Simulation summary

Formula & Symmetry & System & Theory & Remark & Result & expt. \\
\hline
cubic CdCsCl₃ & - & - & LDA & - & average volume per atom 26.6 Å^3/atom & volume = 28.12 Å³/atom (diffraction) \\
trigonal Ge₅Si₃ & P3m1 & - & SevenNet-0 (machine-learned potential) & - & average volume per atom 22.3 Å^3/atom & - \\
CoWP & Pnma & - & PBEsol & - & average volume per atom 11.9 Å^3/atom & - \\
Sn2Si3C4Ge & Cm & B substituting for C (site 3 of 4), 1 in 12 & PBEsol & - & energy of substitution -0.75 eV & - \\
hexagonal TiSSe & P6₃mc & ultrathin sheet, 1 layer thick & PET-OMAD-S (machine-learned potential) & doubtful: it includes the strain energy of another functional's geometry & E_form -1.24 eV/atom & - \\
monoclinic Cd₂Pb₃Te₅ & C2/m & substitutional In impurity at the Cd site (In_{Cd}), 25% In substitution & PBEsol & - & unit-cell edge length a 14.72 Å; cell length b 4.416 Å; length of lattice vector c 10.92 Å; average bond length at the dopant site (6 nearest neighbors) 3.089 Å; volumetric strain based on volume per atom 0.733 % & - \\
orthorhombic NbTiO₄ & Cmmm & - & PBE & - & unit-cell edge length a 6.683 Å; cell length b 6.822 Å; length of lattice vector c 2.987 Å; density ρ 4.994 g cm⁻³; ⟨dNN⟩ 2.005 Å; shortest nearest-neighbor distance 1.990 Å & - \\
trigonal Ga₂NP & P3m1 & (11-20) surface plane, 7.0 Å slab & r2SCAN & - & ionization energy 5.54 eV & - \\
monoclinic NbAs₂ & C2/m & - & PBE & - & shortest nearest-neighbor distance 2.482 Å & - \\
trigonal Al₃In₂ScN₆ & P31m & (10-10) surface plane, 14.8 Å slab & PBE & - & electron affinity 3.64 eV & - \\
monoclinic Sn₂CdZn₃O₈ & Pm & - & PBEsol & - & density ρ 6.662 g cm⁻³; ⟨dNN⟩ 1.992 Å; unit-cell edge length a 5.324 Å; cell length b 3.280 Å; length of lattice vector c 9.623 Å; conventional-cell β 90.81 deg & - \\
tetragonal TiZrC₂ & P4/mmm & neutral C monovacancy (V_{C}) (next to 4 Ti and 2 Zr), 32-atom simulation cell, with respect to the elemental phases & PBE & - & defect formation energy 0.52 eV & - \\